{"compound": "(100)-oriented tetragonal SrPdMnGe2 surface", "space_group": "I-4m2, tetragonal", "system": "8.5 Å thick layer", "method": "rev-vdW-DF2", "remark": "doubtful: it includes the strain energy of another functional's geometry", "surface energy [J/m^2]": 1.3}
{"compound": "(110)-oriented tetragonal SnGe3 surface", "space_group": "I-42d, tetragonal", "system": "H-passivated thin film, t = 4.2 Å", "method": "HSE06", "conduction band minimum below the vacuum level [eV]": 2.9}
{"compound": "WRh8", "system": "slab cut parallel to the (110) plane, parent-cubic {100} orientation, thickness of about 11 Å, with replacement of the outermost rhodium by platinum", "method": "SG4", "density of states within about 0.2 eV of the Fermi energy [states/eV per atom]": 0.940}
{"compound": "rhombohedral BaPtZnIn", "space_group": "R3m, rhombohedral", "system": "aluminum substitutional on platinum, 1 out of 8", "method": "r2SCAN", "density of states within about 0.4 eV of the Fermi energy [states/eV per atom]": 0.517}
{"compound": "triclinic TaReS4", "space_group": "P-1, triclinic", "system": "chlorine substitutional on sulfur (site 3 of 4), 1 out of 24", "method": "SevenNet-l3i5 (machine-learned potential)", "remark": "doubtful: it includes the strain energy of another functional's geometry", "energy of substitution [eV]": -0.3}
{"compound": "RbLi2F3", "space_group": "I4/mmm", "system": "(100) surface, 5.8 Å film", "method": "r2SCAN", "ionisation energy [eV]": 7.1}
{"compound": "monoclinic Fr4Na3AgS4", "space_group": "C2/m, monoclinic", "method": "PET-MAD-S 1.6+D3(BJ) (machine-learned potential)", "atomic volume [Å³/atom]": 35}
{"compound": "orthorhombic Pt2PdGe", "space_group": "Fmmm, orthorhombic", "system": "silver substitutional on platinum (13-fold site), 1 out of 16", "method": "HSE06", "remark": "doubtful: it includes the strain energy of another functional's geometry", "energy of substitution [eV]": 0.8}
{"compound": "tetragonal MoCr3Rh4", "space_group": "I4/mmm, tetragonal", "method": "SevenNet-l3i5 (machine-learned potential)", "remark": "not the ground state", "enthalpy of formation [eV atom⁻¹]": -0.1}
{"compound": "KMgAgSe2", "space_group": "Cmme", "system": "neutral Ag-on-Mg antisite, 30-atom cell, from the pure elements", "method": "HSE06", "remark": "doubtful: it includes the strain energy of another functional's geometry", "ΔEf [eV]": 3.3}
{"compound": "monoclinic In2Ga3Al3P8", "space_group": "Pm, monoclinic", "method": "DD-r2SCANH", "calculated max. energy gap near EF [eV]": 2.326, "calculated energy gap between occupied and unoccupied states [eV]": 2.326}
{"compound": "monoclinic MgZn2V2O8", "space_group": "C2/m, monoclinic", "method": "HISS", "atomic volume [Å³/atom]": 11}
{"compound": "orthorhombic ZrSe", "space_group": "Cmcm, orthorhombic", "method": "HSE06", "atomic volume [Å³/atom]": 20}
{"compound": "Cr3Si-type Nb3Pt", "system": "hafnium substitutional on niobium, 1 out of 24", "method": "MS-PBEl", "remark": "doubtful: it includes the strain energy of another functional's geometry", "energy of substitution [eV]": -0.4}
{"compound": "TiCuAgF8", "space_group": "P3m1", "method": "mBEEF", "density of states within about 0.4 eV of the Fermi energy [states/eV per atom]": 0.112, "near-EF spin polarization [%]": -46.41, "largest atomic spin magnetic moment [μB]": 0.815}
{"compound": "(110)-oriented tetragonal Sc5Ir4In surface", "space_group": "P4/mmm, tetragonal", "system": "8.8 Å thick layer", "method": "HSE06", "calculated band gap [eV]": 0.0}
{"compound": "monoclinic K2RuF2Cl4", "space_group": "C2/m, monoclinic", "system": "neutral hydrogen interstitial defect, 36 atoms per supercell, pure elements as reference", "method": "PBEsol", "ΔEf [eV]": 2.2}
{"compound": "(010)-oriented triclinic Mg6InBi5 surface", "space_group": "P-1, triclinic", "system": "19.6 Å thick layer", "method": "HSE06", "remark": "doubtful: it includes the strain energy of another functional's geometry", "surface energy [J/m^2]": 0.4}
{"compound": "orthorhombic Mg2PN3", "space_group": "Cmc2_1, orthorhombic", "system": "manganese substitutional on magnesium, 1 out of 16", "method": "TM", "calculated max. energy gap near EF [eV]": 2.064, "calculated energy gap between occupied and unoccupied states [eV]": 2.064, "experimental value": "undoped Mg2PN3 (Cmc21): optical gap 5.0 eV (at an unstated temperature, by diffuse reflectance spectroscopy)"}
{"compound": "(110)-oriented tetragonal DyVO4 surface", "space_group": "I4_1/amd, tetragonal", "system": "5.0 Å thick layer", "method": "PBEsol", "net spin moment [μB per atom]": 0.8}
{"compound": "MgY2", "space_group": "Cmcm", "method": "PET-OMAD-S (machine-learned potential)", "enthalpy of formation [eV atom⁻¹]": -0.1}
{"compound": "MgFeCr4O8", "space_group": "Imm2", "system": "neutral Fe-on-Cr antisite (site 2 of 2), 28-atom cell", "method": "PBEsol", "density of states within about 0.4 eV of the Fermi energy [states/eV per atom]": 0.336, "near-EF spin polarization [%]": -28.97, "total magnetic moment per cell [μB]": 7.082, "largest atomic spin magnetic moment [μB]": 3.428}
{"compound": "trigonal CdZn3S2Te2", "space_group": "P3m1, trigonal", "system": "arsenic substitutional on tellurium (site 1 of 2), 1 out of 8", "method": "PBEsol", "remark": "doubtful: the moment doesn't fit the electron count, so bands are partly filled on this k-mesh", "total magnetic moment per cell [μB]": 0.550, "largest atomic spin magnetic moment [μB]": 0.079}
{"compound": "cubic Nb6RhAu", "space_group": "Pm-3, cubic", "system": "cadmium substitutional on gold, 1 out of 4", "method": "r2SCAN", "density of states within about 0.4 eV of the Fermi energy [states/eV per atom]": 0.935}
{"compound": "MgPdF4", "system": "(010) film, about 13 Å thick ({110} on the underlying tetragonal axes), with H for the outermost F", "method": "PBEsol", "thickness between the outermost atoms [Å]": 12.11, "separation between a replacement atom and the closest atom in the rest of the thin film [Å]": 1.950}
{"compound": "(110)-oriented cubic CuGaGe surface", "space_group": "F-43m, cubic", "system": "10.2 Å thick layer", "method": "r2SCAN+SOC", "remark": "doubtful: it includes the strain energy of another functional's geometry", "surface energy [J/m^2]": 0.9}
{"compound": "rhombohedral perovskite BiAlO3", "system": "calcium substitutional on bismuth, 1 out of 8", "method": "HSE06", "remark": "doubtful: it includes the strain energy of another functional's geometry", "energy of substitution [eV]": -2.4}
{"compound": "(001)-oriented orthorhombic CsBr3 surface", "space_group": "Pnma, orthorhombic", "system": "14.3 Å thick layer", "method": "WC", "remark": "doubtful: it includes the strain energy of another functional's geometry", "surface energy [J/m^2]": 0.1}
{"compound": "rock-salt InP", "method": "optB88-vdW", "density of states within about 0.4 eV of the Fermi energy [states/eV per atom]": 0.527}
{"compound": "monoclinic Pb4O2SBr2", "space_group": "C2/m, monoclinic", "method": "SevenNet-0 (machine-learned potential)", "remark": "without LO-TO splitting", "maximum zone-center phonon frequency (no LO-TO splitting) [cm-1]": 388}
{"compound": "orthorhombic YNiGe", "space_group": "Pnma, orthorhombic", "method": "LDA", "density of states within about 0.4 eV of the Fermi energy [states/eV per atom]": 0.594}
{"compound": "Pt3NiAl5", "space_group": "P3m1", "system": "Pb substituting for Al (site 4 of 5), 1 in 20", "method": "r2SCAN", "energy of substitution [eV]": 1.8}